Simulation summary

With r²SCAN+rVV10, we obtain for Ca2ZnP2 (Cmc21) a bulk elastic modulus of 60 GPa. With vdW-DF-cx, we obtain for SbSiTe3 (R-3) a calculated bandgap energy of 0.3 eV. As measured, it has a band gap of 0.6 eV (powder, optical absorption edge). With DFT (r2SCAN), we obtain for BaRu4Sb12 (No. 204) a calculated bandgap energy of 0.0 eV. Experiment gives it a band gap of 0 eV (filled skutterudite, a metal, no gap). With r²SCAN+rVV10, we obtain for the (101) facet of InSbSe (No. 6) (remark: may be polar) a surface energy of 0.4 J/m2.